Computed values

monoclinic Ge(TeO3)2 (P21, monoclinic) was studied in DFT (PBE), where its volume equals 15.1 Å3/atom. As measured, Ge(TeO3)2 (P21/c) has a volume of 14.81 Å³/atom (293 K, diffraction).
Within r²SCAN+rVV10, In(OH)3 (R3c) is found to have a volume of 9.1 Å3/atom.
Na10Hg2S7 (C2) was studied in r2SCAN meta-GGA, where its volume equals 24.5 Å3/atom.
Na3FeF6 (P21/c) was studied in r2SCAN meta-GGA, where its volume equals 12.3 Å3/atom. When Na3FeF6 (P21) is measured, the volume is 12.60 Å³/atom (diffraction).
Within r2SCAN meta-GGA, hexagonal ZrNbBe2B2 (P63/mmc, hexagonal) is found to have a volume of 10.8 Å3/atom.
tetragonal SrEuCo4P4 (P4/mmm, tetragonal) was studied in r2SCAN meta-GGA, where its volume equals 16.0 Å3/atom.
Within r²SCAN+rVV10, PbZnTeO6 (P42nm) is found to have a volume of 12.0 Å3/atom.
Within r2SCAN meta-GGA, cubic LaAuSn (F-43m, cubic) (no spin) is found to have a volume of 28.2 Å3/atom.
Within r2SCAN meta-GGA, Na5Fe6Ge2As4 (Cm) is found to have a volume of 19.8 Å3/atom.
Within r2SCAN meta-GGA, hexagonal BaGa(BO3)F2 (P63/m, hexagonal) is found to have a volume of 12.4 Å3/atom. As measured, it has a volume of 12.54 Å³/atom (diffraction).
Within r2SCAN meta-GGA, cubic CsYbBr3 (Pm-3m, cubic) is found to have a volume of 37.2 Å3/atom.
Within r2SCAN meta-GGA, NiCo2FeSe4 (I-42m) is found to have a volume of 20.4 Å3/atom.
RbC8I (Pm) was studied in rev-vdW-DF2, where its volume equals 16.4 Å3/atom.
Within r²SCAN+rVV10, CuCl (P-43m) is found to have a volume of 18.4 Å3/atom. Measurements on CuCl (P63mc) find a volume of 21.25 Å³/atom (diffraction).
Within r2SCAN meta-GGA, tetragonal RbCuCd(CN)4 (I-4m2, tetragonal) is found to have a volume of 22.7 Å3/atom.
orthorhombic PbBr2 (Cmce, orthorhombic) was studied in DFT (PBE), where its volume equals 42.6 Å3/atom. Experiment gives PbBr2 (Pnma) a volume of 30.34 Å³/atom (diffraction).
trigonal Ba3HfNb2O9 (P-3m1, trigonal) was studied in r2SCAN meta-GGA, where its volume equals 14.1 Å3/atom.
orthorhombic perovskite LaMnO3 was studied in PBE+U, where its volume equals 12.8 Å3/atom. Experimentally, it has a volume of 12.24 Å³/atom (diffraction).
Within r²SCAN+rVV10, monoclinic Hf2SbS5I (C2/m, monoclinic) is found to have a volume of 25.6 Å3/atom.
Within r2SCAN meta-GGA, Rb2KInF6 (C2/c) is found to have a volume of 21.0 Å3/atom. In the lab, Rb2KInF6 (Fm-3m) shows a volume of 18.78 Å³/atom (298 K, diffraction).
cubic LiZrPtIn (F-43m, cubic) was studied in optB86b-vdW, where its volume equals 17.2 Å3/atom.
orthorhombic Ba2Mg3PtZn4 (Pmm2, orthorhombic) was studied in r2SCAN meta-GGA, where its volume equals 23.9 Å3/atom.
rhombohedral MnSnS3 (R3c, rhombohedral) was studied in r2SCAN meta-GGA, where its volume equals 20.8 Å3/atom.
Within r2SCAN meta-GGA, cubic Ti2TcBe (Fm-3m, cubic) is found to have a volume of 14.0 Å3/atom.